Computed values

We ran DFT-LDA on the Sr-Au-Sn compound SrAuSn in #129 (lattice parameters set to SrRhSn values) (remark: doubtful: the average over energy may be far from the value at the Fermi level itself, and can even change the other way) and found that its DOS within ~0.2 eV of E$_F$ is 0.635 states/eV per atom. When PbCd3SeS3 in Cm is calculated with DFT (r2SCAN), the m$_e$* is 0.49 m_0. When the Nb-Mo compound NbMo$_5$ in #65 is calculated with DFT (PBEsol), the volume is 15.6 Å3/atom. When ordered Cs$_{0.5}$Na$_{0.5}$MgAs$_{0.75}$P$_{0.25}$ in #107 (under an applied pressure of 4 GPa) is calculated with DFT (r2SCAN), the lowest zone-centre optic mode frequency (negative when imaginary) is 62.31 cm^-1, the average ε$_∞$ is 6.286 and the direction-averaged n(0) is 2.507. We ran DFT (PBEsol) on yttrium manganese nickel germanide (Y$_2$MnNi$_3$Ge$_4$) in #21 and found that its polycrystalline longitudinal sound velocity is 5.496 km/s, its polycrystalline transverse sound velocity is 3.004 km/s and its Debye temperature from elastic wave velocities is 398.9 K. When ordered Hg$_{0.2}$Zn$_{0.8}$Te in #119 is calculated with DFT-LDA (remark: doubtful: it includes the strain energy of another functional's geometry), the E$_{form}$ is -0.30 eV per atom. We ran DFT (r2SCAN) on alpha-B in #166 ((0001) plane strained biaxially by -1.2%) and found that its static k value is 9.2. As measured, unstrained B (phase not stated) has a static permittivity of 13 (at 0.5 MHz). When YInGa2N4 in I-4 is calculated with PET-OMat-S (machine-learned potential), the compression modulus is 134 GPa. When BeCu$_2$GeSe$_4$ in #121 is calculated with PBEsol+D3(BJ), the DOS within ~0.4 eV of E$_F$ is 0.180 states/eV per atom. When In2CuGa3O6 in C2/m (-3% biaxial strain in the (001) plane) is calculated with r2SCAN+SOC, the DOS within ~0.4 eV of E$_F$ is 0.208 states/eV per atom. When SiP in #166 (under an applied pressure of 3 GPa) is calculated with HSE06+D3(BJ) (remark: doubtful: the gap is so narrow that the bands may be crossed or inverted), the theoretical minimum vertical band gap is 2.381 eV. In the lab, SiP (Cmc21) at ambient pressure shows a band gap of 1.71 eV. When ordered HgS$_{0.25}$Se$_{0.5}$Te$_{0.25}$ in #115 (lattice parameters set to Cd$_4$SSe$_2$Te values) is calculated with DFT (PBEsol), the theoretical energy gap is 0.00 eV. We ran DFT (PBEsol) on the Li-Hf-Rh-Sn compound LiHfRhSn in #216 and found that its lowest zone-centre optic mode frequency (negative when imaginary) is 155.5 cm^-1, its average ε$_∞$ is 17.12, its average lattice thermal conductivity at room temperature is 17.62 W/(m K), its average lattice thermal conductivity of the isotopically pure crystal at room temperature is 18.91 W/(m K), its direction-averaged n(0) is 4.137 and its Δn (n$_e$ − n$_o$) is 0.000. We ran DFT (PBEsol) on Y2Ga in I4/mmm (remark: without LO-TO splitting) and found that its highest-frequency Γ mode without LO–TO splitting is 154 cm^-1. When the Al-Pb compound AlPb$_3$ in #221 is calculated with r2SCAN+rVV10, the max. Γ phonon freq. (computed cell) is 81.43 cm^-1 and the alloy formation energy referenced to the Fm$\bar{3}$m phases of lead and aluminum is 225.7 meV per atom. We ran DFT-LDA on lead mercury tin selenide (Pb$_2$HgSnSe$_4$) in #10 and found that its E$_{form}$ is -0.37 eV per atom. When 1T-ZrTe$_2$ in #164 (under uniaxial strain of +3% in the [11$\bar{2}$0] direction) is calculated with BEEF-vdW, the lowest zone-centre optic mode frequency (negative when imaginary) is 92.63 cm^-1. We ran DFT (PBEsol) on ZrGeO$_4$ in #141 ((001) plane strained biaxially by -1%) and found that its theoretical minimum vertical band gap is 4.291 eV. When O1-NiO$_2$ ([1$\bar{1}$00]–[0001] shear strain: +1.2%) is calculated with HSE06+D3, the theoretical energy gap is 2.65 eV. When molybdenum selenide (MoSe$_3$) in #182 is calculated with PBEsol+DMFT, the maximum PM-phase persistent d-shell moment is 0.154 μ_B, the maximum instantaneous local moment of a d shell is 1.807 μ_B and the quasiparticle mass enhancement is 1.074. When Na2BaS2 in I4/mmm is calculated with DFT (r2SCAN), the reciprocal of the direction-averaged inverse hole effective mass is 0.794 m_0. We ran DFT (PBEsol) on ordered ZrNbSn$_{0.25}$Ge$_{0.75}$ in #38 and found that its E$_{form}$ is -0.66 eV per atom. We ran DFT-LDA on ICl in #14 (remark: without LO-TO splitting) and found that its highest-frequency Γ mode without LO–TO splitting is 298 cm^-1. When ordered Ca$_{0.25}$Sr$_{0.75}$S in #123 is calculated with DFT-LDA, the reciprocal of the direction-averaged inverse hole effective mass is 0.481 m_0, the VRH shear modulus G is 38.25 GPa, the Hill-averaged Young's modulus is 94.77 GPa, the elastic constant C$_{11}$ is 108.3 GPa and the elastic constant C$_{12}$ is 52.65 GPa. We ran DFT (PBEsol) on ordered Mg$_{0.5}$Zn$_{0.5}$O in #123 (under uniaxial strain of +1.5% in the [110] direction) and found that its volume is 9.6 Å3/atom. We ran PBEsol0 on magnesium indium aluminum oxide (MgInAlO$_4$) in #160 (under uniaxial strain of +3% in the [0001] direction) and found that its theoretical minimum vertical band gap is 5.038 eV. When Ga$_2$AlPAs$_2$ in #156 is calculated with mBJ, the reciprocal of the direction-averaged inverse hole effective mass is 0.236 m_0. When rubidium rhodium hydride (Rb$_3$RhH$_6$) in #225 (under uniaxial strain of -2.4% in the [110] direction) is calculated with DFT (r2SCAN), the volumetric mass density is 3.732 g/cc, the average distance from each atom to its closest neighbor is 2.038 Å, the shortest H–X distance (X in the first shell) is 1.662 Å, the longest center-to-vertex distance in the H coordination polyhedron is 1.666 Å and the mean transverse strain ε$_{trans}$ is 0.681 %. When the Ta-Mo compound Ta$_3$Mo$_5$ in #229 (lattice parameters set to V$_3$Mo$_5$ values) is calculated with DFT (r2SCAN), the average distance from each atom to its closest neighbor is 2.670 Å and the ⟨d⟩ from the Ta site to its 8 NNs is 2.670 Å. We ran DFT (r2SCAN) on AuIn3As2Te2 in P-4m2 (at 2 GPa) and found that its theoretical energy gap is 0.00 eV. When ordered Mg$_{0.5}$Hg$_{0.5}$O in #166 (under uniaxial strain of +2.4% in the [0001] direction) is calculated with rev-vdW-DF2, the volume is 13.7 Å3/atom. When ZnAl2GeO6 in R3 (on the lattice of ZnAl2SnO6) is calculated with DFT (r2SCAN), the average distance from each atom to its closest neighbor is 1.917 Å and the ⟨d⟩ from the Ge site to its 6 NNs is 1.937 Å.